Simulation summary

compound, symmetry, system, experiment, theory, remark, result
NaYP2O7, P21/m, -, -, DD-RSH-CAM with spin-orbit coupling, -, calculated E_g^dir − E_g (DD-RSH-CAM) 0.00 eV
Sc2Pt3Si2, Pbam, (201) surface, -, r2SCAN, -, specific surface energy 1.71 J m-2
NiRhAs₆, "C2/m, No. 12", -, -, r2SCAN+rVV10, -, shear modulus G 68 GPa; Young's modulus 171 GPa
SrGaGe, "P6₃/mmc, No. 194", -, -, r2SCAN+rVV10, -, shear modulus G 42 GPa; Young's modulus 99 GPa
FeCo₃Ge(100) slab, "Cmcm, No. 63", -, -, r2SCAN, -, specific surface energy 2.02 J m-2
Ba₅Sb₂O₂, "Ima2, No. 46", -, -, r2SCAN, -, total magnetic moment per atom 0.00 μB/atom
CoNiSb6, C2/m, "(001) surface, no spin", -, r2SCAN+rVV10, -, specific surface energy 0.92 J m-2
Hg₂CdTe₂Se, "Cmc2₁, No. 36", Liᵢ, -, a hydrogen-like model (on r2SCAN+rVV10's band mass), a hydrogen-like estimate, donor transition level below the conduction band minimum 0.00 eV; depth of the deepest CTL from the closest band edge 0.00 eV
Sc2Co3Al, R-3m, -, -, r2SCAN+rVV10, -, volumetric mass density 5.60 g/cm^3; E_compound − E_competing phases 13 meV/atom; cohesion energy 4.89 eV/atom; D(E_F) 0.59 per eV per atom
jeppeite (K2Ti6O13), C2/m, -, -, r2SCAN, -, bulk elastic modulus 128 GPa
SrEr₂Se₄(100) slab, "Pnma, No. 62", -, -, r2SCAN+rVV10, -, specific surface energy 0.68 J m-2
Ga₁₅PN₁₆(111) slab, "Im3̄m, No. 229", -, -, r2SCAN, perhaps lowered by a distortion, specific surface energy 0.64 J m-2
BaPd₃Au₂(112̄1) slab, "P6/mmm, No. 191", -, -, r2SCAN, -, vacuum work function 4.07 eV
Ti₄BeN₂, "Cmcm, No. 63", -, -, PBEsol, -, shear modulus G 137 GPa; Young's modulus 333 GPa
GdCuZn₂, "Cmcm, No. 63", -, -, r2SCAN+rVV10, -, bulk elastic modulus 89 GPa
TcBe₁₆Sn₁₅As₃₂(111) slab, "P4̄, No. 81", -, -, r2SCAN, may be polar, specific surface energy 0.82 J m-2
Sc₄GeS₂, "Cmcm, No. 63", -, -, r2SCAN+rVV10, -, shear modulus G 53 GPa; Young's modulus 135 GPa
B2 FeCo(110) slab, "Pm3̄m, No. 221", -, -, "PET-MAD, on structures that it relaxed and DFT didn't", "on (110), with the saddle 0.95 eV below the gas", "N₂ dissociation barrier starting from the gas-phase molecule, with energies and relaxed structures from a machine-learned interatomic potential 0.00 eV"
MnRhAl₂, "P4/mmm, No. 123", -, -, r2SCAN, -, shear modulus G 95 GPa; Young's modulus 229 GPa
rhombohedral BiFeO3, R3c, -, -, "r2SCAN+U (on a learned potential's structures, which DFT didn't relax again where its forces were small, with any size correction from that potential's own relaxations)", here with no correction for the supercell's size, diffusion barrier of interstitial copper along the most favourable path 0.827 eV
Li₁₃Sn₅, "P3̄m1, No. 164", -, -, "r2SCAN+rVV10, with faces that a learned potential relaxed and DFT didn't", -, energy of formation of a 5 nm nanocrystal based on surface slabs optimised with an ML potential instead of DFT -0.344 eV/atom
MgCl₂·2H₂O, "C2/m, No. 12", -, -, r2SCAN+rVV10, -, shear modulus G 13 GPa; Young's modulus 34 GPa
Mg₂MnWO₆, "P2₁/c, No. 14", -, -, r2SCAN, -, volume per atom 10.6 Å³/atom
LiMnI₃, "R3̄, No. 148", -, -, r2SCAN+rVV10, -, calculated bandgap energy 2.57 eV
La4Co2Sn5, C2/m, -, -, r2SCAN, -, bulk elastic modulus 61 GPa
Mg₄NiPb(110) slab, "P4/nbm, No. 125", -, -, the study of adsorption in HSE06 (starting from r2SCAN's structures), -, Cl adsorption energy (HSE06) -2.06 eV; E_ads of OH (HSE06) -1.70 eV; difference in adsorption energy (Cl minus OH) at the HSE06 level -0.352 eV
Mg₃Nb₄O₁₂F₂, "R3̄m, No. 166", -, -, r2SCAN, -, calculated bandgap energy 3.02 eV
Bi₄Ta₂O₁₁, "P1̄, No. 2", -, -, "a learned potential, harmonic, on a structure that the potential relaxed and DFT didn't", -, "lowest zone-center optical phonon frequency (MLIP, imaginary shown as negative) 39 cm-1; highest Γ-point phonon frequency without LO-TO splitting (machine-learning potential) 913 cm-1; lowest cell-doubling zone-boundary phonon frequency (MLIP, imaginary modes shown as negative) 20 cm-1; MLIP minimum phonon frequency ω_min (negative if imaginary, otherwise 0) 0 cm-1; highest phonon wavenumber calculated with a machine-learning force field 914 cm-1; MLIP-predicted mean phonon wavenumber 299 cm-1"
SrAu₂Ga, "Pnma, No. 62", -, -, r2SCAN, -, total magnetic moment per atom 0.00 μB/atom
Ta₁₅Rh₄₀Ge₈, "Cm, No. 8", -, -, revTPSS, -, total magnetic moment per atom 0.00 μB/atom
ZnGa, "Cmcm, No. 63", pH: 7, -, "a Pourbaix diagram (r2SCAN, with tabulated energies of ions and oxides)", -, "ΔG_pbx (pH 7, 1.23 V) 4.44 eV/atom; fraction of non-O, non-H atoms dissolved or released as gas at pH 7 and 1.23 V 25 %; volume of oxygen-bearing solid decomposition products relative to the original volume at 1.23 V and pH 7 1.1"
La2NiMnO6, P21/c, -, "saturation moment per atom = 0.425 μB (B-site ordered monoclinic double perovskite, ceramic, 10 K, SQUID-VSM magnetometry)", r2SCAN+U, -, total magnetic moment per atom 0.50 μB/atom